SevenNet-0 (machine-learned potential) gives Al6NiCoRu in P3m1, no. 156 a single-crystal elastic constant C44 of 36.20 GPa.
SevenNet-0 (machine-learned potential) gives BiRuSc2O6 in R3, no. 146 a single-crystal elastic constant C44 of 45.58 GPa, a VRH Poisson's ratio of 0.368, a polycrystalline P-wave velocity of 5.292 km s⁻¹, a speed of sound (shear waves, polycrystal) of 2.414 km s⁻¹ and an elastic Debye temperature θ_D of 347.1 K.
PET-OMAD-S (machine-learned potential) predicts that wurtzite boron nitride has a single-crystal elastic constant C44 of 313.9 GPa, a VRH Poisson's ratio of 0.129, a Vickers hardness (empirical model) of 54.45 GPa, a polycrystalline P-wave velocity of 15.53 km s⁻¹, a speed of sound (shear waves, polycrystal) of 10.14 km s⁻¹ and an elastic Debye temperature θ_D of 1834 K. Measurements on it find a Knoop hardness of 3400 kgf/mm² (wurtzite), a longitudinal speed of sound of 16000 m/s (wurtzite, orientational average, inelastic X-ray scattering), a transverse speed of sound of 11450 m/s, or 11.45 km/s (wurtzite, orientational average, inelastic X-ray scattering) and a Debye temperature of 1400 K (wurtzite, 300 K). Measurements on BN (cubic, F-43m) find a Poisson's ratio of 0.15.
PET-MAD-S 1.6 (machine-learned potential) gives ScGaN2 in R-3m a single-crystal elastic constant C44 of 91.62 GPa, a VRH Poisson's ratio of 0.289, a polycrystalline P-wave velocity of 8.107 km s⁻¹, a speed of sound (shear waves, polycrystal) of 4.413 km s⁻¹ and an elastic Debye temperature θ_D of 672.9 K.
PET-MAD-S 1.6 (machine-learned potential) gives LaIn2Sn in P4/mmm (on the lattice of LaSnPb2) a single-crystal elastic constant C44 of 17.34 GPa, a VRH Poisson's ratio of 0.264, a polycrystalline P-wave velocity of 2.844 km s⁻¹, a speed of sound (shear waves, polycrystal) of 1.611 km s⁻¹ and an elastic Debye temperature θ_D of 173.1 K.
PET-OMAD-S (machine-learned potential) gives In2CS in P3m1, no. 156 a single-crystal elastic constant C44 of 20.95 GPa, a VRH Poisson's ratio of 0.298, a polycrystalline P-wave velocity of 4.518 km s⁻¹, a speed of sound (shear waves, polycrystal) of 2.422 km s⁻¹ and an elastic Debye temperature θ_D of 293.6 K.
PET-OMat-S+D3(BJ) (machine-learned potential) gives Ba4As2O in I4/mmm, no. 139 (cell parameters taken from Ba4Sb2O) a single-crystal elastic constant C44 of 15.50 GPa.
PET-OMat-S (machine-learned potential) predicts that RuCo3Ni in R3m has a single-crystal elastic constant C44 of 92.08 GPa, a VRH Poisson's ratio of 0.276, a polycrystalline P-wave velocity of 5.920 km s⁻¹, a speed of sound (shear waves, polycrystal) of 3.292 km s⁻¹ and an elastic Debye temperature θ_D of 481.8 K.
DFT-r2SCAN gives hexagonal tungsten silicide in P6422, no. 181 a single-crystal elastic constant C44 of 155.1 GPa, a VRH Poisson's ratio of 0.218, a polycrystalline P-wave velocity of 6.783 km s⁻¹, a speed of sound (shear waves, polycrystal) of 4.075 km s⁻¹ and an elastic Debye temperature θ_D of 565.8 K. In the lab, WSi2 (I4/mmm) shows a Poisson's ratio of 0.14 and a Debye temperature of 625 K (single crystal, from elastic constants, from pulse-echo elastic constants at room temperature).
MACE-MPA-0 (machine-learned potential) gives CoCuRu in P3m1, no. 156 a single-crystal elastic constant C44 of 76.53 GPa and a maximum zone-centre phonon frequency ω_max of the modelled cell of 225.9 1/cm.
DFT (LDA) predicts that Fe3Ag in Pm-3m has a single-crystal elastic constant C44 of 132.5 GPa, a maximum spin magnetic moment on a single atom of 2.224 μB, a VRH Poisson's ratio of 0.273, a polycrystalline P-wave velocity of 5.219 km s⁻¹, a speed of sound (shear waves, polycrystal) of 2.916 km s⁻¹ and an elastic Debye temperature θ_D of 422.3 K.
PET-MAD-S 1.6 (machine-learned potential) gives AlScIn2N4 in P3m1, no. 156 a single-crystal elastic constant C44 of 54.83 GPa.